Computed values

Rb2VI5Br [I4mm] / SevenNet-0 (machine-learned potential) (remark: doubtful: it relaxed to a cell whose proportions differ from the given one's by over 8%; without LO-TO splitting) / highest zone-center phonon 220 cm-1
LaHg2Zn [Fm-3m] / BLYP (remark: doubtful) / density of states within about 0.2 eV of the Fermi level 0.554 states/eV per atom / mean Fermi velocity 6.894 10⁵ m/s
ramsdellite TiO2 [Pnma], +2.4% uniaxial strain along [001] / HSE06 / computed smallest direct gap 4.267 eV / energy relative to the unstrained cell 1.618 meV/atom / uniaxial stress, positive in tension 1.876 GPa [observed: unstrained TiO2 (anatase, I41/amd): smallest direct gap 3.98 eV (experiment quoted from earlier work)]
Ti2MnIr2PdIn2 [P-4m2] / PET-OMat-S (machine-learned potential) / elastic constant C44 87.46 GPa / Poisson's ratio (Hill average) 0.353 / longitudinal speed of sound in a polycrystal 4.617 km/s / transverse speed of sound in a polycrystal 2.203 km/s / elastic Debye temperature 293.9 K